{"compound": "monoclinic Na3Mn2BiO6", "space_group": "C2", "system": "+2.25% biaxial strain in the (001) plane", "method": "DFT (PBEsol)", "theoretical minimum vertical band gap [eV]": 1.196}
{"compound": "Cs2TaOBr5", "space_group": "I4mm", "method": "TASK", "theoretical minimum vertical band gap [eV]": 2.987}
{"compound": "triclinic C12H12N2Te2", "space_group": "P-1", "system": "+2.4% uniaxial strain along [001]", "method": "rVV10", "theoretical minimum vertical band gap [eV]": 1.096}
{"compound": "tetragonal ordered Si0.75Ge0.25O2", "space_group": "I-42m", "method": "HSE06+D3(BJ)", "theoretical minimum vertical band gap [eV]": 6.278}
{"compound": "monoclinic Bi3SbSe2Te4", "space_group": "Pm", "system": "+2% biaxial strain in the (010) plane", "method": "evGW0@r2SCAN", "theoretical minimum vertical band gap [eV]": 0.703}
{"compound": "triclinic BiPTe2S4", "space_group": "P1", "method": "DFT (r2SCAN)", "theoretical minimum vertical band gap [eV]": 1.433}
{"compound": "orthorhombic BaCaPb", "space_group": "Pnma", "system": "-1.5% biaxial strain in the (100) plane, other dimensions held", "method": "hybrid DFT (HSE06)", "theoretical minimum vertical band gap [eV]": 0.698}
{"compound": "tetragonal Cu3Al3SiSe8", "space_group": "P-4", "method": "hybrid DFT (HSE06)", "theoretical minimum vertical band gap [eV]": 2.625}
{"compound": "CaHfSiO5", "space_group": "C2/c", "method": "hybrid DFT (HSE06)", "theoretical minimum vertical band gap [eV]": 6.758}
{"compound": "C10H8BCl2N2", "space_group": "P-1", "method": "r2SCAN0", "theoretical minimum vertical band gap [eV]": 1.024}
{"compound": "triclinic C6H12N2S4", "space_group": "P-1", "system": "at 2 GPa", "method": "HSE06+D3(BJ)", "theoretical minimum vertical band gap [eV]": 1.206, "directionally averaged hole effective mass (harmonic mean) [mₑ]": 1.659}
{"compound": "tetragonal ordered Sc0.6Al0.4N", "space_group": "I-4m2", "method": "r2SCAN+rVV10", "theoretical minimum vertical band gap [eV]": 2.470}
{"compound": "monoclinic SnGe2O3", "space_group": "P21/m", "method": "r2SCAN+rVV10", "theoretical minimum vertical band gap [eV]": 2.118}
{"compound": "ε-Bi2O3", "space_group": "Pccn", "system": "+2% uniaxial strain along [100], other dimensions held", "method": "evGW0@PBEsol", "theoretical minimum vertical band gap [eV]": 3.183, "median optical excitation energy [eV]": 6.986, "measured": "unstrained Bi2O3 (β, tetragonal, P-421c): band gap = 2.58 eV"}
{"compound": "monoclinic In2B2PAs3", "space_group": "Cm", "system": "-0.75% biaxial strain in the (010) plane", "method": "r2SCAN+rVV10", "remark": "doubtful: the gap is so narrow that the bands may be crossed or inverted", "theoretical minimum vertical band gap [eV]": 0.046}
{"compound": "orthorhombic ZnHg2SSe2", "space_group": "Cmc21", "method": "hybrid DFT (HSE06)", "theoretical minimum vertical band gap [eV]": 0.829, "directionally averaged hole effective mass (harmonic mean) [mₑ]": 0.179}
{"compound": "Ag2CdSiS2Se2", "space_group": "C2", "system": "+1.6% biaxial strain in the (001) plane, other dimensions held", "method": "DFT (r2SCAN)", "theoretical minimum vertical band gap [eV]": 1.140}
{"compound": "cubic CSe2", "space_group": "Pa-3", "system": "at 0.5 GPa", "method": "HSEsol", "theoretical minimum vertical band gap [eV]": 3.116, "directionally averaged hole effective mass (harmonic mean) [mₑ]": 0.970}
{"compound": "post-perovskite MgGeO3", "space_group": "Cmcm", "system": "at 4 GPa", "method": "hybrid DFT (HSE06)", "theoretical minimum vertical band gap [eV]": 5.053, "measured": "MgGeO3 (Pbca) at ambient pressure: optical gap = 5.68 eV (polycrystal, 295 K, diffuse reflectance)"}
{"compound": "C6H6N2O4Se", "space_group": "Cc", "method": "HSE06+D3", "theoretical minimum vertical band gap [eV]": 3.908}
{"compound": "monoclinic C2N2O6S2", "space_group": "C2/c", "method": "HSE06+D3(BJ)", "theoretical minimum vertical band gap [eV]": 5.387}
{"compound": "Cu2ZnGeS2Te2", "space_group": "C2", "system": "-1.2% biaxial strain in the (001) plane", "method": "hybrid DFT (HSE06)", "theoretical minimum vertical band gap [eV]": 1.098, "strain energy [meV atom⁻¹]": 2.087, "mean in-plane stress (negative in compression) [GPa]": -1.232}
{"compound": "In4Te2SeS", "space_group": "R3m", "method": "r2SCAN+rVV10", "theoretical minimum vertical band gap [eV]": 0.575}
{"compound": "monoclinic Ga2Si2O7", "space_group": "C2/m", "method": "evGW0@r2SCAN", "theoretical minimum vertical band gap [eV]": 6.768}